DFT results

PbTiBa₂O₆ (No. 123)
functional: MACE-MPA-0 (machine-learned potential)
remark: without LO-TO splitting
highest zone-center phonon: 643 cm⁻¹

Zr2As2ClBr, sheet
functional: DFT-PBEsol
remark: without LO-TO splitting
highest zone-center phonon: 275 cm⁻¹

PtLaSb (No. 187)
functional: DFT-PBE
remark: without LO-TO splitting
highest zone-center phonon: 179 cm⁻¹

Sn₃Sb₄ (No. 176)
functional: PET-OMat-S (machine-learned potential)
remark: without LO-TO splitting
highest zone-center phonon: 163 cm⁻¹

Si (No. 206), -1% (001) biaxial strain
functional: EDIP (force field)
remark: without LO-TO splitting
highest zone-center phonon: 558 cm⁻¹
measured: unstrained Si (diamond, Fd-3m): highest zone-centre phonon = 520.2 cm⁻¹ (single crystal, 298 K, Raman scattering)

rock-salt HfN
functional: PET-OMAD-S (machine-learned potential)
remark: without LO-TO splitting
highest zone-center phonon: 520 cm⁻¹

rock-salt AgCl (Fm-3m), +0.8% biaxial strain in the (111) plane
functional: MACE-MPA-0 (machine-learned potential)
remark: without LO-TO splitting
highest zone-center phonon: 87 cm⁻¹
measured: unstrained AgCl (Fm-3m): highest zone-centre phonon = 105 cm⁻¹ (290 K, far-infrared reflection)

AgScSe2 (I41/amd)
functional: MACE-MPA-0 (machine-learned potential)
remark: without LO-TO splitting
highest zone-center phonon: 162 cm⁻¹

sinoite (Si₂N₂O), external pressure of 4 GPa
functional: DFT-PBEsol
remark: without LO-TO splitting
highest zone-center phonon: 1067 cm⁻¹

PbGeO₃ (No. 221)
functional: PET-OMAD-S (machine-learned potential)
remark: without LO-TO splitting
highest zone-center phonon: 542 cm⁻¹

B2 MgSc (Pm-3m)
functional: DFT-PBEsol
remark: without LO-TO splitting
highest zone-center phonon: 265 cm⁻¹

ZnO (No. 216), shear strain of +5.4% between the [001] and [110] directions
functional: PBE+D4+U
remark: without LO-TO splitting
highest zone-center phonon: 394 cm⁻¹
measured: unstrained ZnO (P63mc): highest zone-centre phonon = 551.7 cm⁻¹ (single crystal, 10 K, inelastic neutron scattering)

Pb5S2Se2Te (I-4m2)
functional: DFT-PBE
remark: without LO-TO splitting
highest zone-center phonon: 199 cm⁻¹

ordered Si₀.₁₂₅Ge₀.₈₇₅ (No. 215)
functional: Tersoff (force field)
remark: without LO-TO splitting
highest zone-center phonon: 411 cm⁻¹

PbSi₅C₆ (No. 156)
functional: MACE-MPA-0 (machine-learned potential)
remark: without LO-TO splitting
highest zone-center phonon: 830 cm⁻¹

GaIn₂AsN₄ (No. 82)
functional: SevenNet-l3i5 (machine-learned potential)
remark: without LO-TO splitting
highest zone-center phonon: 561 cm⁻¹